First-principles data

Within N12-SX, ordered MoS₁.₅Te₀.₅ (space group No. 10) is found to have a calculated band-gap energy of 1.1 eV.
A two-dimensional (2D) nanosheet of 3R-WS₂ (space group No. 160) (4 monolayers) was studied in LDA+SOC (remark: doubtful), where its electron affinity equals 4.5 eV.
A neutral Mg monovacancy in Mg₃Zr₄ (space group No. 176) (28-atom simulation cell) was studied in SG4, where its near-Fermi-level density of states (DOS, window half-width ≈ 0.4 eV) equals 0.957 states/eV per atom.
Within DFT-LDA, a neutral Zn monovacancy in MoZn₃ (space group No. 221) (Zn-rich limit, 32-atom supercell) (remark: doubtful: it includes the strain energy of another functional's geometry) is found to have a formation energy E_f of 1.9 eV.
LiLa₂SbO₆ (space group No. 14) was studied in r2SCAN meta-GGA, where its cell volume per atom equals 13 Å³/atom. Measurements on LiLa2SbO6 (P21/c) find a volume of 12.81 Å³/atom (diffraction).
I replacing Br in WCl₃Br (space group No. 12) (sublattice concentration 1/6) was studied in rVV10, where its substitutional energy equals 0.4 eV.
In₃N₂P (space group No. 146) was studied in SCAN, where its calculated gap between the highest occupied and lowest unoccupied levels equals 0.000 eV.
Within DFT (PBEsol), a neutral Bi interstitial in BaLaFeBiO₆ (space group No. 8) (30-atom supercell, referenced to the pure elements) is found to have a formation energy E_f of 5.2 eV.
Within rev-vdW-DF2, neutral interstitial F in TaSn₂SSe₅ (space group No. 8) (27-atom simulation cell) is found to have a near-Fermi-level density of states (DOS, window half-width ≈ 0.4 eV) of 0.255 states/eV per atom.
Pb₃CdSeTe₃ (010) (space group No. 38) (thickness t = 13.2 Å) was studied in DFT (PBEsol), where its ionization potential (IP) equals 4.6 eV.
A neutral In monovacancy (site 4 of 5) in In₅AlN₆ (space group No. 156) (36-atom simulation cell) was studied in r2SCAN meta-GGA, where its net spin magnetic moment per cell equals 3 μ_B and its maximum site-projected spin moment equals 0.582 μ_B.
Within TM, neutral interstitial N in La₂Ag₂SiSn (space group No. 156) (24-atom supercell, referenced to the pure elements) (remark: doubtful: it includes the strain energy of another functional's geometry) is found to have a formation energy E_f of -1.1 eV.